La2ThS5 (No. 62) by DFT (r2SCAN) => lattice thermal conductivity along the a axis at 300 K from the Boltzmann transport equation with r2SCAN 2.10 W m⁻¹ K⁻¹, lattice thermal cond. κ_latt ∥ b (T = 300 K, r2SCAN, Boltzmann eq.) 2.74 W m⁻¹ K⁻¹, phonon thermal conductivity along the c axis at 300 K from r2SCAN Boltzmann transport calculations 2.38 W m⁻¹ K⁻¹, phonon mean free path at 50% cumulative lattice thermal conductivity at 300 K (BTE, r2SCAN) 45.4 nm, lattice contribution to the thermal conductivity at 300 K (directional average, single isotope per element, r2SCAN + BTE) 2.41 W m⁻¹ K⁻¹, τ_4ph⁻¹/τ_tot⁻¹ for heat-carrying modes (r2SCAN-BTE, T = 300 K) 3.6 %
SrY2O4 (No. 63) by DFT (r2SCAN) => lattice thermal conductivity along the a axis at 300 K from the Boltzmann transport equation with r2SCAN 11.31 W m⁻¹ K⁻¹, lattice thermal cond. κ_latt ∥ b (T = 300 K, r2SCAN, Boltzmann eq.) 7.44 W m⁻¹ K⁻¹, phonon thermal conductivity along the c axis at 300 K from r2SCAN Boltzmann transport calculations 6.11 W m⁻¹ K⁻¹, phonon mean free path at 50% cumulative lattice thermal conductivity at 300 K (BTE, r2SCAN) 25.6 nm, lattice contribution to the thermal conductivity at 300 K (directional average, single isotope per element, r2SCAN + BTE) 8.30 W m⁻¹ K⁻¹, τ_4ph⁻¹/τ_tot⁻¹ for heat-carrying modes (r2SCAN-BTE, T = 300 K) 10.3 % [experiment: SrY2O4 (Pnma): thermal conductivity = 7.6 W/(m K) (polycrystal, 99% dense, 300 K, laser flash with DSC heat capacity), thermal conductivity = 7.6 W/(m K) (polycrystal, 300 K, 98.8% dense, laser flash)]